## ordered Ge₁.₅Si₁.₅N₄ (space group C2)
HSEsol results
calculated band-gap energy: 4.43 eV

## Cd₂PI (space group P3m1), (11-20) facet, 8.7 Å thin film
DFT (PBE) results
calculated band-gap energy: 1.37 eV

## BaZrAl₄Si₄ (space group P2/m)
DFT (PBE) results
calculated band-gap energy: 0.00 eV

## CeO₂ (space group I4₁/amd), (100) facet, 4.2 Å thin film
revPBE+D3(BJ) results
calculated band-gap energy: 1.27 eV
observed: bulk CeO2 (Fm-3m): band gap 3.2 eV (approximate value)

## HfSnO₄ (space group P2₁/m)
TPSS results
calculated band-gap energy: 3.05 eV

## WMoS4 (space group Cm), sheet, 1 layer
PBE0@PBE results
calculated band-gap energy: 3.02 eV
observed: WMoS4 (alloy, P63/mmc): band gap 2.2 eV (1 layer, 300 K, scanning tunnelling spectroscopy)

## BiSbTe3 (space group R3m), sheet, 1 layer
HSE06@PBE results
calculated band-gap energy: 1.23 eV

## beta-Li₃Sb, (110) facet, 4.6 Å thin film
DFT (PBE) results
calculated band-gap energy: 0.60 eV
observed: bulk Li3Sb (β, Fm-3m): band gap 1.25 eV

## WMoO4, sheet
rev-vdW-DF2 results
calculated band-gap energy: 1.20 eV

## beta-MoSi₂
DFT (PBEsol) results
remark: doubtful: the gap is so narrow that the bands may be crossed or inverted
calculated band-gap energy: 0.04 eV

## akimotoite (MgSiO3) (space group R-3)
DFT (PBE) results
calculated band-gap energy: 5.74 eV
observed: MgSiO3 (enstatite, Pbca): band gap 8.8 eV (300 K, normal-incidence specular reflectance)

## FePdAs₂Se₂ (space group P2₁), (100) facet, 11.7 Å thin film
DFT (PBE) results
remark: doubtful
calculated band-gap energy: 0.00 eV

## Cd2SSe (space group Pmn21), (100) surface, 4.2 Å film
HSE06@PBE results
calculated band-gap energy: 2.84 eV

## wurtzite AlN, (10-10) facet, 8.1 Å thin film
HSE06@PBE results
calculated band-gap energy: 3.77 eV
observed: bulk AlN (adamantine, P63mc): band gap 6.2 eV (300 K)

## ordered W₀.₅Mo₀.₅O₃ (space group Pm)
HSE06@PBE results
calculated band-gap energy: 2.96 eV

## In₂GaN₃ (space group Cmc2₁), (100) facet, 10.4 Å thin film
HSE06@PBE results
calculated band-gap energy: 1.28 eV